DFT results

Formula, Symmetry, System, Method, Volume [Å³/atom], experiment
ordered Zr₀.₇₅Ti₀.₂₅O₂, #121, biaxially strained by +1% in the (001) plane, rigid-ion Morse (force field), 11.4, -
K₂FeCoSe₄, #5, biaxially strained by +2.4% in the (001) plane, DFT (PBE), 28.5, -
ordered Hf₀.₅Zr₀.₅, #187, -, DFT (PBEsol), 22.1, -
ordered Hf₀.₂₅Ti₀.₇₅O₂, #47, -, DFT (PBEsol), 11.0, -
B₂NP, #35, external pressure of 3 GPa, r2SCAN+D3(BJ), 11.8, -
ZrSnSe₄, #164, biaxially strained by +2% in the (0001) plane, r2SCAN+D3(BJ), 26.6, -
InScAsCl, #160, -, r2SCAN+rVV10, 29.1, -
hexagonal H₂CdO₂, -, -, MACE-MPA-0+D3(BJ) (machine-learned potential), 10.1, H2CdO2 (Cm): volume 9.85 Å³/atom (diffraction)